DFT results

MACE-MPA-0 (machine-learned potential) gives CoCuSi4(11-20) (space group R-3m) (7.7 Å film) a surface energy of 0.97 J/m2.

CHGNet 0.3.0 (machine-learned potential) gives ordered PbSe0.5Te0.5(11-20) (space group R-3m) (8.9 Å film) a surface energy of 0.15 J/m2.

PBE gives Sc2AlN3 (space group Cmc2_1) a calculated band gap of 0.77 eV.

PBEsol gives TiMoN(110) (space group I4_1md) (4.4 Å film) a surface energy of 3.00 J/m2.

PBE predicts that ordered Sc0.6Al0.4N(010) (space group Immm) (8.9 Å film) has an electron affinity of 3.01 eV.

PBEsol+D3(BJ) gives hexagonal InGaO3(10-10) (space group P6_3/mmc) (11.5 Å film) an ionization energy of 6.08 eV.

MACE-MPA-0 (machine-learned potential) predicts that the neutral point defect V_O in dolomite-type BaB2TiO6 (30-atom cell, from the pure elements) has a formation energy of 5.77 eV.

Experimentally, NaFeAs (P4/nmm) has a work function of 2.45 eV (on the (001) face, by laser photoemission, on a cleaved crystal). LDA gives the (100) facet of NaFeAs (sodium iron arsenide) (space group P4/nmm) (5.8 Å film) (remark: doubtful) a work function of 3.22 eV.

PBE+D2 gives rhombohedral vanadium(III) oxide(0001) (9.5 Å film) a density of states within about 0.2 eV of the Fermi level of 0.541 states/eV per atom, a spin polarisation near the Fermi level of 54.37 % and a largest spin moment on one atom of 1.242 μB.

optB88-vdW gives MoGeSi (space group I4mm) a density of states within about 0.2 eV of the Fermi level of 0.147 states/eV per atom.

revPBE+D3(BJ) predicts that a neutral Sb vacancy in CuPt-ordered Ga2AsSb (space group R3m) (28-atom cell) has a density of states within about 0.4 eV of the Fermi level of 0.141 states/eV per atom.

SCAN predicts that the (010) facet of CrF2 (chromium(II) fluoride) (space group P2_1/c) (11.6 Å film) (remark: doubtful: it includes the strain energy of another functional's geometry) has a surface energy of 1.12 J/m2.